DFT results

PtTe5 (P2/m), strained +1.12% in shear between [010] and [100] | PET-OMat-S (machine-learned potential) (remark: without LO-TO splitting) | maximum zone-center phonon frequency (no LO-TO splitting) 154 cm^-1
Sc4PSe3 (Pm-3m), -1% biaxial strain in the (111) plane | HSE03 (remark: without LO-TO splitting) | maximum zone-center phonon frequency (no LO-TO splitting) 299 cm^-1
Ge7Si9 (P3m1) | DFT-PBEsol (remark: without LO-TO splitting) | maximum zone-center phonon frequency (no LO-TO splitting) 483 cm^-1
SrP (Immm), cell parameters taken from SrAs | DFT-PBEsol (remark: without LO-TO splitting) | maximum zone-center phonon frequency (no LO-TO splitting) 399 cm^-1
Al2Cu2SeSTe2 (C2), [010] axis strained uniaxially by -1.5% | DFT-PBEsol (remark: without LO-TO splitting) | maximum zone-center phonon frequency (no LO-TO splitting) 381 cm^-1
Zn2Au2YMg (P-3m1) | DFT-PBEsol (remark: without LO-TO splitting) | maximum zone-center phonon frequency (no LO-TO splitting) 250 cm^-1
CsPdBr3 (C2/m), +1.5% biaxial strain in the (100) plane | DFT-PBEsol (remark: without LO-TO splitting) | maximum zone-center phonon frequency (no LO-TO splitting) 266 cm^-1
silicon disulfide (P42/nmc) | rev-vdW-DF2 (remark: without LO-TO splitting) | maximum zone-center phonon frequency (no LO-TO splitting) 630 cm^-1 [experiment: SiS2 (bulk chain structure of edge-sharing tetrahedra, Ibam): highest zone-centre phonon 630 cm⁻¹ (Raman)]
GaIn3Se4 (R3m), (0001) biaxial strain, ε_∥ = +3%, ε_⊥ = 0 | r2SCAN+D3(BJ) (remark: without LO-TO splitting) | maximum zone-center phonon frequency (no LO-TO splitting) 248 cm^-1
Ba2P (I41/amd) | GAM (remark: without LO-TO splitting) | maximum zone-center phonon frequency (no LO-TO splitting) 197 cm^-1
GaLa2Si2 (P4/mbm) | hybrid DFT (HSE06) (remark: without LO-TO splitting) | maximum zone-center phonon frequency (no LO-TO splitting) 396 cm^-1
ZnLuAg (P-62m) | SevenNet-l3i5 (machine-learned potential) (remark: doubtful: it relaxed to a cell whose proportions differ from the given one's by over 8%; without LO-TO splitting) | maximum zone-center phonon frequency (no LO-TO splitting) 149 cm^-1
KF2 (R-3m) | DFT (r2SCAN) (remark: without LO-TO splitting) | maximum zone-center phonon frequency (no LO-TO splitting) 548 cm^-1
W2V2C3 (Imm2) | PET-OMat-S (machine-learned potential) (remark: without LO-TO splitting) | maximum zone-center phonon frequency (no LO-TO splitting) 768 cm^-1
Y2NBi (P4/nmm) | HSE12+SOC (remark: without LO-TO splitting) | maximum zone-center phonon frequency (no LO-TO splitting) 517 cm^-1
AuSi (Immm) | DFT-PBEsol (remark: without LO-TO splitting) | maximum zone-center phonon frequency (no LO-TO splitting) 406 cm^-1
tetragonal germania, strained +4.5% in shear between [001] and [100] | DFT (r2SCAN) (remark: without LO-TO splitting) | maximum zone-center phonon frequency (no LO-TO splitting) 855 cm^-1 [experiment: unstrained GeO2 (rutile, P42/mnm): highest zone-centre phonon 870 cm⁻¹ (single crystal, B2g, Raman)]
MgLuNO (P4/mmm), +2% biaxial strain parallel to (110) | DFT (r2SCAN) (remark: without LO-TO splitting) | maximum zone-center phonon frequency (no LO-TO splitting) 502 cm^-1
Sn2HfTe6 (P-3m1), +2% biaxial strain parallel to (0001) | optB88-vdW (remark: without LO-TO splitting) | maximum zone-center phonon frequency (no LO-TO splitting) 161 cm^-1
Cu5Sc (F-43m) | hybrid DFT (HSE06) (remark: without LO-TO splitting) | maximum zone-center phonon frequency (no LO-TO splitting) 327 cm^-1
GeHf2Te3 (P-3m1) | hybrid DFT (HSE06) (remark: without LO-TO splitting) | maximum zone-center phonon frequency (no LO-TO splitting) 181 cm^-1
Au3SF2 (Immm) | r2SCAN+D3(BJ) (remark: without LO-TO splitting) | maximum zone-center phonon frequency (no LO-TO splitting) 344 cm^-1
ZnC4H4Se4 (C2) | DFT (r2SCAN) (remark: without LO-TO splitting) | maximum zone-center phonon frequency (no LO-TO splitting) 3067 cm^-1
PtSnTe3S (P3m1), -1% uniaxial strain along [11-20] | rVV10 (remark: without LO-TO splitting) | maximum zone-center phonon frequency (no LO-TO splitting) 209 cm^-1